fluorite-type PtAl2 [Fm-3m] / DFT (LDA) / mean atomic volume: 16.8 Å3/atom; vs measured: volume 17.20 Å³/atom (diffraction)
K₄Pd₂SO₅ [Cm] / DFT (r2SCAN) (remark: doubtful: the cell and its end members may not have kept one structure) / ΔE_mix vs. C2/m K₂PdO₃ and C2/m K₂PdS₃: 53.35 meV atom⁻¹
MgCuF₄ [P2₁/c] / HISS / calculated energy band gap: 6.12 eV
BaPtZnIn [R3m], -0.75% uniaxial strain along [0001] / hybrid DFT (HSE06) / calculated energy band gap: 0.00 eV
Au₃TaS₃Te [R3m] / hybrid DFT (HSE06) / calculated direct gap E_g,dir: 2.225 eV
NiCoO2 [R-3m] / rigid-ion Morse (force field) / mean atomic volume: 13.2 Å3/atom
CdMg₃S₄ [Pmm2] / hybrid DFT (HSE06) / mean atomic volume: 23.3 Å3/atom
lanthanum copper oxysulfide (LaCuOS) [P4/nmm] / DFT (r2SCAN) / formation energy: -2.31 eV atom⁻¹